| Compound | Space group | System | Method | Remark | Result | expt. |
|---|---|---|---|---|---|---|
| FeHf2Mn3 | R-3m | - | DFT-PBEsol | - | DOS within ~0.2 eV of EF 0.955 states/eV per atom; spin polarisation of the electronic states near the Fermi level 7.06 %; maximum local spin moment 1.465 μ_B | - |
| Sc3Ru2Ga | P4/mmm | +2% biaxial strain in the (001) plane, other dimensions held | DFT-HSE06 | - | DOS within ~0.2 eV of EF 0.355 states/eV per atom; total energy per atom referenced to zero strain 12.81 meV per atom; avg. in-plane stress (+ = tension) 5.635 GPa | - |
| Nb4Ta3Mo2 | P-3m1 | - | LDA (VWN) | doubtful | DOS within ~0.2 eV of EF 1.020 states/eV per atom | - |
| Ag2Au6GeSb | C2 | - | OFR2 | - | DOS within ~0.2 eV of EF 0.256 states/eV per atom | - |
| Au6GeIn2 | C2/m | - | DFT-r2SCAN | - | DOS within ~0.2 eV of EF 0.282 states/eV per atom | - |
| Au2SbSe | R-3m | - | BLYP | - | DOS within ~0.2 eV of EF 0.434 states/eV per atom; average Fermi velocity 8.126 10⁵ m/s | - |
| C15 Fe2Zr | Fd-3m | -0.5% biaxial strain in the (001) plane | AM05 | - | DOS within ~0.2 eV of EF 0.875 states/eV per atom; spin polarisation of the electronic states near the Fermi level -15.45 %; maximum local spin moment 1.688 μ_B | unstrained Fe2Zr (MgCu2 type, Fd-3m): ordered moment = 1.56 μB (for Fe) |
| Pt3Ta2 | P3m1 | at 12 GPa | DFT (LDA) | - | DOS within ~0.2 eV of EF 0.782 states/eV per atom | - |
| Ge2NiPd2W | P-4m2 | at 12 GPa | MGGAC | - | DOS within ~0.2 eV of EF 0.938 states/eV per atom | - |
| BSe4Y5 | I4/m | - | DFT-PBEsol | - | DOS within ~0.2 eV of EF 0.329 states/eV per atom; Hill shear modulus 52.71 GPa; modulus of elasticity (Hill average) 130.5 GPa; elastic stiffness constant C11 171.9 GPa; elastic stiffness constant C12 43.44 GPa; elastic stiffness constant C13 24.13 GPa | - |
| CoCu3Ni3 | Imm2 | - | DFT-HSE06 | - | DOS within ~0.2 eV of EF 0.303 states/eV per atom; spin polarisation of the electronic states near the Fermi level -33.53 %; maximum local spin moment 2.195 μ_B | - |
| 1T-VS2 | P-3m1 | at 3 GPa | r²SCAN+D3(BJ) | - | DOS within ~0.2 eV of EF 0.693 states/eV per atom; average Fermi velocity 3.328 10⁵ m/s | - |
| Cd7Al | Fm-3m | - | mBEEF | doubtful | DOS within ~0.2 eV of EF 0.325 states/eV per atom | - |
| Te2Zr3 | I4/mmm | -3% biaxial strain in the (001) plane | MS-PBEl | - | DOS within ~0.2 eV of EF 0.536 states/eV per atom | - |
| ZrPd2NiSi4 | Pm | +1.5% biaxial strain in the (100) plane | DFT-r2SCAN | - | DOS within ~0.2 eV of EF 0.368 states/eV per atom; total energy per atom referenced to zero strain 3.861 meV per atom; avg. in-plane stress (+ = tension) 2.632 GPa | - |
| Ag2Pd2SbAs | P4mm | on the lattice of Rh2Pd2SbAs | HISS | - | DOS within ~0.2 eV of EF 0.346 states/eV per atom | - |
| CGaV3 | Pm-3m | - | DFT-PBEsol | - | DOS within ~0.2 eV of EF 1.204 states/eV per atom; spin polarisation of the electronic states near the Fermi level 3.59 %; Hill shear modulus 53.27 GPa; modulus of elasticity (Hill average) 147.1 GPa; elastic stiffness constant C11 307.3 GPa; elastic stiffness constant C12 155.8 GPa | - |
| iridium (Ir) | - | - | DFT-PBEsol | - | DOS within ~0.2 eV of EF 0.924 states/eV per atom; average Fermi velocity 7.817 10⁵ m/s; Hill shear modulus 243.8 GPa; modulus of elasticity (Hill average) 605.2 GPa; elastic stiffness constant C11 648.7 GPa; elastic stiffness constant C12 259.8 GPa | shear modulus = 214 GPa, Young's modulus = 528 GPa (fcc), C11 = 580 GPa (single crystal, 300 K), C12 = 249 GPa (fcc) |
| Au3Cu | Pmmn | -0.8% biaxial strain in the (001) plane | DFT-HSE06 | doubtful: the k-mesh, or the interpolation on it, may be too coarse | DOS within ~0.2 eV of EF 0.243 states/eV per atom | - |
| RhPtCuAl3 | Pmm2 | - | optB88-vdW | - | DOS within ~0.2 eV of EF 0.504 states/eV per atom | - |
| CoRu3Si5W | P4mm | - | DFT-r2SCAN | - | DOS within ~0.2 eV of EF 0.455 states/eV per atom | - |
| CoNbPb | P-62m | - | DFT-PBEsol | - | DOS within ~0.2 eV of EF 1.111 states/eV per atom; spin polarisation of the electronic states near the Fermi level 5.22 %; maximum local spin moment 0.418 μ_B | - |
| NbPt2 | Fd-3m | - | DFT (LDA) | - | DOS within ~0.2 eV of EF 1.092 states/eV per atom | - |
| Pt3Ni3Ge4 | Cm | at 10 GPa | AM05 | - | DOS within ~0.2 eV of EF 0.402 states/eV per atom | - |
| CuNb3 | P4/nmm | - | DFT-HSE06 | - | DOS within ~0.2 eV of EF 0.673 states/eV per atom | - |
| Pb7SiSn2 | Cm | - | DFT-PBEsol | - | DOS within ~0.2 eV of EF 0.218 states/eV per atom | - |
| Ca3Ga4Si2 | C2/m | - | GAM | - | DOS within ~0.2 eV of EF 0.325 states/eV per atom | - |
| Al2CrFe2Ir2Ti | P-4m2 | - | mBEEF | not the ground state | DOS within ~0.2 eV of EF 0.146 states/eV per atom; spin polarisation of the electronic states near the Fermi level 61.09 %; maximum local spin moment 2.500 μ_B | - |
| MoNb5Sn2 | P-4m2 | -2% biaxial strain in the (001) plane | DFT-r2SCAN | - | DOS within ~0.2 eV of EF 0.856 states/eV per atom; total energy per atom referenced to zero strain 16.80 meV per atom; avg. in-plane stress (+ = tension) -7.656 GPa | - |
| OZr3 | R-3c | +1.5% uniaxial strain along [11-20] | DFT-r2SCAN | - | DOS within ~0.2 eV of EF 0.389 states/eV per atom; total energy per atom referenced to zero strain 1.831 meV per atom; stress along the uniaxial loading direction (positive for tension) 2.162 GPa | - |
| C2CdGaMn4 | P-6m2 | - | SCAN | - | DOS within ~0.2 eV of EF 0.343 states/eV per atom; spin polarisation of the electronic states near the Fermi level -34.38 %; maximum local spin moment 2.813 μ_B | - |
| Al3InRh4 | P4/mmm | -3% biaxial strain in the (001) plane | TASK | - | DOS within ~0.2 eV of EF 0.242 states/eV per atom | - |